Simulation summary

DFT (PBEsol) run on rock salt AgCl (Fm-3m), P = 2 GPa finished: V/N = 19.6 Å3/atom; vs experiment: AgCl (Fm-3m) at ambient pressure: volume = 21.33 Å³/atom (diffraction)
DFT (PBEsol) run on HfTaSi (Ima2) finished: V/N = 16.9 Å3/atom
r2SCAN meta-GGA run on BiP (F-43m) finished: V/N = 33.9 Å3/atom
PET-MAD-S 1.6+D3(BJ) (machine-learned potential) run on InGaS2 (P63mc), under biaxial strain of -1.5% in the (0001) plane finished: V/N = 23.3 Å3/atom
DFT (PBEsol) run on LiIn (Pm-3m) finished: V/N = 18.6 Å3/atom; vs experiment: LiIn (Fd-3m): volume = 19.53 Å³/atom (diffraction)
DFT-LDA run on PbZrO3 (Amm2), -1% biaxial strain in the (001) plane finished: V/N = 13.9 Å3/atom; vs experiment: unstrained PbZrO3 (Amm2): volume = 14.36 Å³/atom (diffraction)
MACE-MPA-0 (machine-learned potential) run on NiRu2Co (P-6m2) finished: V/N = 12.5 Å3/atom
DFT (PBEsol) run on In3PAs2 (C2221) finished: V/N = 27.3 Å3/atom
rev-vdW-DF2 run on SnGeBi2S5 (R3m) finished: V/N = 25.0 Å3/atom
DFT (PBEsol) run on CoNiSi4 (R-3m), uniaxial strain ∥ [1-100]: -0.5% finished: V/N = 12.6 Å3/atom
DFT (PBEsol) run on ScNbO4 (P-4m2), at 20 GPa finished: V/N = 9.5 Å3/atom
PBE+D3(BJ) run on Mg3H4O5 (P-3m1), uniaxial strain ∥ [1-100]: +1.6% finished: V/N = 8.3 Å3/atom